DFT results

[PET-OMat-S (machine-learned potential)] cubic ordered Sr0.25Ca0.75O (Pm-3m), biaxially strained by +1% in the (001) plane: cell volume per atom = 15.3 Å³ per atom
[DFT-r2SCAN] tetragonal MoPtNi2 (I4/mmm): cell volume per atom = 12.9 Å³ per atom
[SevenNet-l3i5 (machine-learned potential)] Ag3PSe4 (P-43m): cell volume per atom = 26.2 Å³ per atom
[SevenNet-l3i5 (machine-learned potential)] hexagonal Ta4Mo3 (P6/mmm): cell volume per atom = 17.7 Å³ per atom
[AM05] WC-type MoC: cell volume per atom = 10.1 Å³ per atom
[DFT (LDA)] MgZrCo (Cmcm), at 9 GPa: cell volume per atom = 16.1 Å³ per atom
[DFT (LDA)] B20 NiSi (P213), under uniaxial strain of -2.4% in the [111] direction: cell volume per atom = 10.8 Å³ per atom [measured: unstrained NiSi (Pnma): volume 12.10 Å³/atom (diffraction)]
[DFT-r2SCAN] cubic CuAu3I4 (P-43m): cell volume per atom = 32.0 Å³ per atom
[SevenNet-l3i5 (machine-learned potential)] monoclinic AlGaB2Sb3As (Pm): cell volume per atom = 22.5 Å³ per atom
[DFT-PBEsol] monoclinic Fr2Na3Br4Cl (C2/m): cell volume per atom = 34.0 Å³ per atom
[DFT (LDA)] trigonal ordered Ga0.25Al0.75As (P-3m1): cell volume per atom = 18.1 Å³ per atom
[MS0] tetragonal BaSiN2 (I-42d): cell volume per atom = 14.4 Å³ per atom [measured: BaSiN2 (Cmce): volume 15.09 Å³/atom (150 K, diffraction)]